[PET-OMat-S (machine-learned potential)] Mn2NbMoO8 (Pm): min. optical phonon freq. at Γ (imag. as negative) = 39.43 cm^-1
[DFT (PBE)] Cd4PTe2Br (Pmm2), ε_[100] = +2.4%, uniaxial: average volume per atom = 34 Å³ per atom
[DFT (PBEsol)] BiIn3O6 (R3): enthalpy of formation = -1.5 eV/atom
[MACE-MPA-0 (machine-learned potential)] Sr2PbTiO6 (P4/mmm): C44 = 62.41 GPa, ν_VRH = 0.263, longitudinal wave speed c_L in a polycrystal = 6.062 km s⁻¹, polycrystalline shear wave velocity = 3.439 km s⁻¹, Debye characteristic temperature from elastic data = 472.3 K
[DFT (PBE)] Cu5Ge2 (R-3m), -3.6% equibiaxial strain in (0001): calculated band gap = 0.0 eV
[HSE06@PBE] LaYTa2O8 (C2), -2.4% biaxial strain in the (100) plane: calculated band gap = 5.9 eV
[PET-OMAD-S (machine-learned potential)] β-Pd3Mg (Pm-3m): Hill-averaged shear modulus G_H = 43.56 GPa, Hill Young's modulus E_H = 119.0 GPa, C11 = 170.5 GPa, C12 = 136.0 GPa, C44 = 79.48 GPa, ν_VRH = 0.366
[DFT-LDA] NaNbO3 (Pna21), +1.5% equibiaxial strain in (001) (remark: doubtful): calculated min. direct gap = 2.632 eV; vs experiment: unstrained NaNbO3 (Pbcm): smallest direct gap = 4.45 eV (295 K, spectroscopic ellipsometry)
[EAM (force field)] TiCuAl2 (Imm2), ε_[010] = +1.5%, uniaxial (remark: doubtful: it relaxed to a cell whose proportions differ from the given one's by over 8%): average volume per atom = 16 Å³ per atom
[DFT (PBEsol)] orthorhombic CuSe2, -0.8% equibiaxial strain in (001): lattice constant a = 4.934 Å, length of lattice vector b = 6.063 Å, lattice parameter c = 3.759 Å, crystallographic density D_x = 6.541 g/cm³, mean nearest-neighbor separation = 2.408 Å, minimum first-shell distance around Se = 2.360 Å; vs experiment: CuSe2 (Pnnm): a = 5.025, b = 6.194, c = 3.745 Å (diffraction, on the paper's own axes)
[DFT (PBE)] ordered Hf0.5Zr0.5C (P4/mmm), ε_[100] = -3%, uniaxial: min. optical phonon freq. at Γ (imag. as negative) = 179.5 cm^-1
[DFT (PBEsol)] CdF2 (P42/mnm), -1.2% equibiaxial strain in (001): strain perpendicular to the (001) plane = 1.217 %
[DFT (PBEsol)] ordered TiTa0.5Nb0.5Ru2 (P4/mmm), +1% equibiaxial strain in (001): average volume per atom = 15 Å³ per atom
[PET-OMat-S+D3(BJ) (machine-learned potential)] Ge2SnSiO8 (Pm), -0.5% biaxial strain in the (001) plane: E(ε) − E(0) = 0.522 meV atom⁻¹, mean biaxial stress (tension positive) = -1.747 GPa
[DFT (PBEsol)] GaAl2Sb3 (P3m1): Hill-averaged shear modulus G_H = 29.59 GPa, Hill Young's modulus E_H = 74.91 GPa, C11 = 97.96 GPa, C12 = 33.81 GPa, C13 = 28.08 GPa
[PET-OMat-S (machine-learned potential)] GaB2N2Sb (P3m1): enthalpy of formation = 0.3 eV/atom